- TaPtAl in F-43m: HSE06 cell parameter a 6.023 Å, mass density 12.25 g/cc, average distance from each atom to its closest neighbor 2.608 Å, mean Ta–neighbor distance (4 nearest neighbors) 2.608 Å
- Al6P5As in P3m1: PBEsol theoretical smallest valence-to-conduction band gap at the same k-point 2.120 eV
- Y3ScAl4Ge4 in Cm: PET-MAD-S 1.6 (machine-learned potential) shear modulus (VRH average) 54.53 GPa, Young's modulus (Voigt–Reuss–Hill average) 134.4 GPa, ω_max(Γ) of the simulation cell 319.8 1/cm, ΔH_mix relative to ScAlGe (Cmcm) and YAlGe (Cmcm) 10.25 meV/atom, ν_VRH 0.232, aggregate compressional wave velocity V_P 5.603 km/s
- Cd3STe2 in Imm2, (001) biaxial strain, ε = -3%: AM05 volume per atom 30.1 Å3/atom
- NbVO5 in P21/m: CHGNet 0.3.0+D3(BJ) (machine-learned potential) shear modulus (VRH average) 24.79 GPa, Young's modulus (Voigt–Reuss–Hill average) 65.59 GPa, ω_max(Γ) of the simulation cell 951.8 1/cm, ΔH_mix relative to V2O5 (P21/m) and Nb2O5 (P21/m) 11.27 meV/atom, ν_VRH 0.323
- Nb in Fddd: PBEsol+DMFT largest long-lived d-shell local moment in the paramagnetic state 0.096 Bohr magnetons, largest instantaneous d-shell moment m_inst 1.739 Bohr magnetons, quasiparticle mass enhancement 1/Z 1.114
- HfW2VC4 in P4/mmm: HSE06 electronic DOS in a window of about ±0.2 eV centered on the Fermi energy 0.337 states/eV per atom
- Ga2Al2TeS3Se2 in P1: HISS volume per atom 24.8 Å3/atom
- KLi2Sb in Fm-3m: HSE12 theoretical energy band gap 2.25 eV
- MnInGaTe4 in I-4, same cell size and shape as MgInGaTe4: PBEsol highest spin magnetic moment among all atomic sites 4.275 Bohr magnetons
- In2GaAlO6 in P-6m2, (0001) biaxial strain, ε = +0.8%: PBEsol lowest zone-centre optic mode frequency (negative when imaginary) 87.78 1/cm, κ_l,avg (300 K) 19.35 W/(m K), phonon thermal conductivity κ_ph in the plane normal to c at 300 K 20.28 W/(m K), c-axis phonon thermal conductivity κ_ph at T = 300 K 17.50 W/(m K), mean κ_lat of the monoisotopic crystal at T = 300 K 19.41 W/(m K)
- CsTaO3 in Pm-3m: PBEsol ν_VRH 0.230, aggregate compressional wave velocity V_P 6.455 km/s, isotropic aggregate V_S 3.821 km/s, Debye temperature from elastic constants 526.6 K
- Na2LiSe3 in Cm: PBEsol+D3(BJ) theoretical smallest valence-to-conduction band gap at the same k-point 1.093 eV
- BaLa2Se4 in Fd-3m: HSE06 theoretical energy band gap 3.02 eV
- zinc-blende Sn0.5Ge0.5, under an applied pressure of 2 GPa: PET-OMAD-S (machine-learned potential) volume per atom 27.5 Å3/atom
- K2CdO2 in I4/mmm: TM E_f -1.13 eV/atom
- ordered Hf0.5Zr0.5Si in Amm2: r²SCAN volume per atom 17.2 Å3/atom
- K4Li4SeSTe2 in I4mm: PBEsol bulk modulus K 24 GPa
- Ti2MoGa in P4/mmm: MS1 E_f -0.43 eV/atom
- TiGa2 in Cmmm: PBEsol (remark: doubtful: the cells may differ in a second way, such as a distortion that only some of them made, so their differences needn't come from the stated change) electronic DOS in a window of about ±0.4 eV centered on the Fermi energy 0.708 states/eV per atom, ω_max(Γ) of the simulation cell 281.9 1/cm
- Cu2Al2SeSTe2 in C2, -1.5% [010] uniaxial strain: HSE06 theoretical energy band gap 1.82 eV
- spinel Mg2SiO4: r²SCAN volume per atom 9.4 Å3/atom; vs lab value: volume 9.36 Å³/atom (diffraction)
- In4Al2NSb3As2 in Pm: HSE06 E_f -0.14 eV/atom
- ScInGaN3 in P3m1, under uniaxial strain of +1.5% in the [0001] direction, other dimensions fixed: TM E_strained − E_unstrained 3.304 meV/atom, uniaxial stress σ (positive in tension) 5.647 GPa